Simulation summary

AuFRb2 (space group R-3m, #166) by r2SCAN meta-GGA → lowest optical phonon frequency at Γ (imaginary shown as negative) 57.53 cm⁻¹
orthorhombic osmium diboride (space group Pmmn, #59), (001)-plane biaxial strain: -1% by r2SCAN meta-GGA → electrical resistivity at 300 K 22.7 micro-ohm cm [experimental value: unstrained OsB2 (orthorhombic, Pmmn): resistivity 36 μΩ cm (ceramic, 300 K, four-probe ac resistivity)]
Pt2Rh (space group P-3m1) by r2SCAN meta-GGA → basal-plane ρλ 3.640 10⁻¹⁶ Ω m², product of resistivity and electron mean free path along the c direction 3.944 10⁻¹⁶ Ω m²
Y2Co2In (space group Immm), on the lattice of Y2Ir2In by r2SCAN+rVV10 → density of states within about 0.2 eV of the Fermi energy 0.675 states/eV per atom, near-E_F spin polarization -40.80 %, largest on-site spin moment 1.670 μB
Cd3ZnS3Te (space group P3m1) by BEEF-vdW → Voigt–Reuss–Hill shear modulus 14.54 GPa, polycrystalline Young's modulus (Hill) 39.42 GPa, elastic stiffness c11 62.85 GPa, elastic stiffness c12 35.98 GPa, elastic stiffness c13 31.48 GPa, elastic stiffness c33 87.80 GPa
AgBiCu2 (space group Pmmn, #59) by DFT (PBEsol) → cell volume per atom 17.3 A^3/atom
Hf2N3Ru (space group I4/mmm, #139) by HISS → cell volume per atom 11.0 A^3/atom
Hf3S3Se2Te (space group P3m1, #156) by LDA (VWN) → density of states within about 0.2 eV of the Fermi energy 0.180 states/eV per atom
Mg4S4SeZn (space group R3m, #160) by r2SCAN+rVV10 → calculated min. direct gap 2.820 eV
IrTa7 (space group Pm-3, #200) by PET-MAD-S 1.6 (machine-learned potential) → polycrystalline longitudinal elastic wave velocity v_l 3.989 km/s, speed of sound (shear waves, polycrystal) 2.108 km/s, Debye temperature from elastic constants 270.4 K
sodium aluminate (space group I-42d, #122), lattice parameters set to NaGaO2 values by HISS → lowest optical phonon frequency at Γ (imaginary shown as negative) 112.5 cm⁻¹
NbSi6TaW (space group P2, #3) by HSE06 hybrid DFT → density of states within about 0.2 eV of the Fermi energy 0.191 states/eV per atom
ZrMo4VN6 (space group R3) by DFT (PBEsol) → lowest optical phonon frequency at Γ (imaginary shown as negative) 165.8 cm⁻¹, phonon-limited in-plane resistivity ρ_ab at room temperature 26.71 micro-ohm cm, ρ_ph(300 K) along c 316.7 micro-ohm cm, electron-phonon coupling constant λ 0.552, electron mean free path (EMFP) at room temperature 3.592 nm
Pb2AlTaO6 (space group Fm-3m), -3% biaxial strain in the (001) plane, other dimensions held by DFT-LDA → elastic strain energy 34.79 meV atom⁻¹, mean in-plane stress σ_∥ (positive = tensile) -17.02 GPa
SSeSn4Te2 (space group R-3m, #166), at a pressure of 1.5 GPa by PET-MAD-S 1.6 (machine-learned potential) (remark: without LO-TO splitting) → highest optical phonon frequency at Γ 198 cm⁻¹
F5K2P (space group I4mm, #107) by HSE06 hybrid DFT → electron effective mass m* 1.02 m₀
GaIO6Pb (space group P312, #149) by MACE-MPA-0 (machine-learned potential) → lowest optical phonon frequency at Γ (imaginary shown as negative) 75.83 cm⁻¹
Cu2CdGeS3Se (space group Cm) by r2SCAN meta-GGA → lowest optical phonon frequency at Γ (imaginary shown as negative) 56.94 cm⁻¹
Mn2Al (space group I4/mcm) by DFT (PBEsol) (remark: not the ground state; doubtful; without LO-TO splitting) → highest optical phonon frequency at Γ 611 cm⁻¹
AlAs4Ga2In (space group Amm2, #38), -2% [100] uniaxial strain by HSE06 hybrid DFT → calculated min. direct gap 1.079 eV, elastic strain energy 3.365 meV atom⁻¹, uniaxial stress σ (positive in tension) -2.241 GPa
Al3NPAs (space group P3m1), at 16 GPa by r2SCAN meta-GGA → cell volume per atom 15.5 A^3/atom
Co2In3Ni (space group P4/mmm, #123) by DFT (PBEsol) → ρ_calc 9.806 g cm⁻³, mean nearest-neighbour distance 2.668 Å, lattice constant a 3.098 Å, c lattice constant 9.193 Å, average nearest-neighbor distance at the 8-coordinate In site 2.673 Å
Ti2Au3 (space group P4/nmm) by DFT (PBEsol) → lowest optical phonon frequency at Γ (imaginary shown as negative) 50.99 cm⁻¹
AsNb8P7 (space group Cmm2, #35), (010) in-plane biaxial strain of +1.6%, no out-of-plane cell relaxation by MACE-MPA-0 (machine-learned potential) (remark: without LO-TO splitting) → highest optical phonon frequency at Γ 266 cm⁻¹